At the PET-OMat-S (machine-learned potential) level, Ba2AgAuBi2 (P-6m2) (-2% uniaxial strain along [0001]) (remark: without LO-TO splitting) shows a highest phonon wavenumber at q = 0 (without LO–TO splitting) of 115 cm-1.

According to GGA-PBE, NaMgBO3 (C2/c, #15) (uniaxial strain ε = +0.5% along [100]) has a volume per atom of 10.3 Å³/atom. Measurements on unstrained NaMgBO3 (C2/c) find a volume of 10.02 Å³/atom (295 K, diffraction).

According to LDA, Al3As2Sb (P3m1) has a volume per atom of 24.3 Å³/atom.

At the GGA-PBEsol level, a 2D slab of ScGe2SbS5 shows a calculated energy gap of 0.79 eV.